compound  space group  system  theory  atomic volume [A^3/atom]  lab value
titanium orthosilicate  #216  -  SevenNet-0 (machine-learned potential)  21  -
MoVSi2  #65  -  PET-OMat-S (machine-learned potential)  14  -
CuCdAlO3  #156  -  DFT-r2SCAN  11  -
NiSi2  Fm-3m  -1% uniaxial strain along [111]  GFN1-xTB (tight binding)  15  unstrained NiSi2 (Fm-3m): volume = 13.17 Å³/atom (diffraction)
copper antimony diselenide  #99  -  PBE+D3(BJ)  23  -
NbSiC2  #156  -  DFT-r2SCAN  12  -
Au3Cu2Ag3  #115  (001) in-plane biaxial strain of +1.5%  DFT-PBE  17  -
MoSSe  #186  -0.8% strain applied along the [1-100] axis  PET-OMat-S+D3(BJ) (machine-learned potential)  18  -
Li2NbSe2  P-4m2  -  DFT (LDA)  20  -
Ti4Co7Ge6  #229  at p = 4 GPa  DFT-PBEsol  12  -
HfW2CN2  #156  at p = 12 GPa  DFT-r2SCAN  10  -
Cd3Hg2S2Te3  #8  -  PET-OMat-S (machine-learned potential)  32  -